Simulation summary

MgZn3SSe3 (Pm), -2% biaxial strain in the (001) plane
functional: MACE-MPA-0 (machine-learned potential)
mean atomic volume: 23.3 Å³/atom

ZrHf2TiS8 (C222)
functional: DFT (PBE)
mean atomic volume: 23.2 Å³/atom

Sn2Si3 (Imm2)
functional: DFT (PBE)
mean atomic volume: 26.2 Å³/atom

WMo3 (C2/m)
functional: r2SCAN meta-GGA
mean atomic volume: 15.8 Å³/atom

LiAgCl2 (P4/mmm)
functional: DFT (PBE)
mean atomic volume: 20.4 Å³/atom

HfSn3S8 (R-3m), +1% biaxial strain parallel to (0001)
functional: PET-OMAD-S (machine-learned potential)
mean atomic volume: 23.2 Å³/atom

MnCo2 (P-3m1)
functional: DFT (PBEsol)
mean atomic volume: 10.0 Å³/atom

MgZn3S2Se2 (P3m1)
functional: SevenNet-0 (machine-learned potential)
mean atomic volume: 22.7 Å³/atom

14H-SiC
functional: Tersoff (force field)
mean atomic volume: 10.1 Å³/atom
experiment: volume 10.35 Å³/atom (diffraction)

KRbCd2O3 (R-3m)
functional: r2SCAN meta-GGA
mean atomic volume: 27.6 Å³/atom

LiH2N (P-421m)
functional: PBE+D3
mean atomic volume: 7.0 Å³/atom
experiment: LiH2N (I-4): volume 8.13 Å³/atom (diffraction)

Al3P2As (Cm)
functional: PET-MAD-S 1.6 (machine-learned potential)
mean atomic volume: 21.3 Å³/atom